DFT results

* Al₄SbAs₃ (P-43m, no. 215): DFT (r2SCAN) CBM effective mass 0.20 m_0
* Hg₃CdS₂Te₂ (P4/mmm, no. 123), 6 GPa: DFT-PBE ΔV/V_0 -8.792 %
* NbWC₂ (R-3m, no. 166): vdW-DF-C09 density of electronic states g(E) within roughly 0.2 eV on either side of the Fermi level 0.415 states/eV per atom, mean Fermi velocity ⟨v_F⟩ 7.039 10⁵ m/s
* ZrVSiGe (Pmm2): PW91 density of electronic states g(E) within roughly 0.2 eV on either side of the Fermi level 0.853 states/eV per atom, mean Fermi velocity ⟨v_F⟩ 3.056 10⁵ m/s
* Ta₄Al₃C₆ (P6₃/mmc, no. 194): DFT-PBEsol mass density 10.17 g/cm³, mean nearest-neighbour distance 2.094 Å, lattice parameter along the a axis 3.226 Å, c-axis lattice parameter 31.78 Å, mean distance d_avg of the 6 nearest atoms from the Ta site 2.272 Å
* GeSi₇C₈ (P3m1, no. 156), ε_[0001] = -2.25%, uniaxial: DFT (r2SCAN) orientationally averaged effective hole mass (harmonic average) 0.703 m_0
* wurtzite GaSb: PW91 cell volume per atom 29.8 Å3/atom
* PdCoO₂ delafossite, 3 GPa: DFT-PBE density of electronic states g(E) within roughly 0.2 eV on either side of the Fermi level 0.191 states/eV per atom, mean Fermi velocity ⟨v_F⟩ 4.474 10⁵ m/s
* SnZnO₂ (P2₁/m, no. 11): PBE+D3(BJ) (remark: without LO-TO splitting) top zone-centre optical mode 568 1/cm
* RbAuSe (Cmcm, no. 63), +4.5% biaxial (001) strain at constant perpendicular cell length: HSE06@PBE computed bandgap 2.57 eV
* ZnCd3O4 (P-43m), +1% biaxial strain in the (111) plane, other dimensions held: PET-OMat-S (machine-learned potential) elastic strain energy 2.178 meV atom⁻¹, mean in-plane stress (negative in compression) 2.164 GPa
* Ta₂Ti₂Si₃Ge (Pm, no. 6): DFT-PBEsol mean distance d_avg of the 12 nearest atoms from the Ta site 2.816 Å
* HfNi6Ge4Si2 (P6/mmm): DFT-PBE largest single-site spin moment (m_max) 0.000 μ_B
* Na₃Cl₂Br (P-6m2, no. 187), +1.5% (0001) biaxial strain: DFT (r2SCAN) computed E_g^dir 4.696 eV
* ScGaGeSiO₇ (P1, no. 1), -2% (001) biaxial strain: optB88-vdW CBM effective mass 0.48 m_0
* CaIn₂Se₄ (I-42m, no. 121): MACE-MPA-0 (machine-learned potential) (remark: without LO-TO splitting) top zone-centre optical mode 199 1/cm
* ScNbS₄ (I-4m2, no. 119), 3 GPa: DFT-PBEsol cell volume per atom 19.9 Å3/atom
* KScZr₂O₆ (Pmm2, no. 25): PBE+U (remark: doubtful) orientationally averaged effective hole mass (harmonic average) 2.250 m_0
* Hf₄CrN₅ (I4/m, no. 87), -3% (001) biaxial strain: DFT-PBEsol computed bandgap 0.00 eV
* AlGaO3 (R-3), -3% biaxial strain in the (0001) plane: DFT-PBEsol computed E_g^dir 4.555 eV; vs measured: AlGaO3 (alloy, R-3c): band gap = 6.45 eV (film, XPS energy-loss onset)
* Zr5C2As3 (R-3m): DFT (LDA) E_f -1.03 eV atom⁻¹
* LiCoO₂ (P4/mmm, no. 123): DFT (r2SCAN) (remark: doubtful: it includes the strain energy of another functional's geometry) E_f -1.57 eV atom⁻¹; vs measured: LiCoO2 (R-3m): formation enthalpy = -679.6 kJ/mol (powder, 300 K)
* As₂Te₃ (C2/m, no. 12): vdW-DF-cx cell volume per atom 28.2 Å3/atom; vs measured: volume = 28.35 Å³/atom (300 K, diffraction)
* SnNbGe2 (Pmm2): MACE-MPA-0 (machine-learned potential) (remark: doubtful: it relaxed to a cell whose proportions differ from the given one's by over 8%) minimum optical phonon frequency ω_min at the Γ point (imaginary modes negative) -84.61 1/cm
* Ba2ZrSnO6 (P4/mmm), -2% uniaxial strain along [001]: DFT-PBEsol CBM effective mass 0.32 m_0
* HfCoNiSi2 (P4/nmm): DFT-PBEsol density of electronic states g(E) within roughly 0.4 eV on either side of the Fermi level 0.557 states/eV per atom
* Hg₂SSe (Amm2, no. 38): rVV10 mass density 8.561 g/cm³, mean nearest-neighbour distance 2.726 Å, lattice parameter along the a axis 3.892 Å, b 3.796 Å, c-axis lattice parameter 13.45 Å, mean distance d_avg of the 5 nearest atoms from the Hg site 2.842 Å
* CrN (I4/mmm, no. 139), [110]–[001] shear strain: +0.75%: PET-OMat-S (machine-learned potential) elastic strain energy 0.137 meV atom⁻¹, shear stress τ 0.756 GPa
* Ge₂SbAlSe₅ (P3m1, no. 156): DFT (LDA) E_f -0.39 eV atom⁻¹
* W₂Mo₂S₇Se, two-dimensional crystal, both in-plane lattice constants changed by +0.5%: GFN1-xTB (tight binding) CBM effective mass 0.49 m_0
* Sr2HfTiO6 (P4/mmm), at 6 GPa: DFT-PBE cell volume per atom 12.8 Å3/atom
* ZrTiO₄ (I-4m2, no. 119), +1.5% (001) biaxial strain: rigid-ion Morse (force field) cell volume per atom 13.1 Å3/atom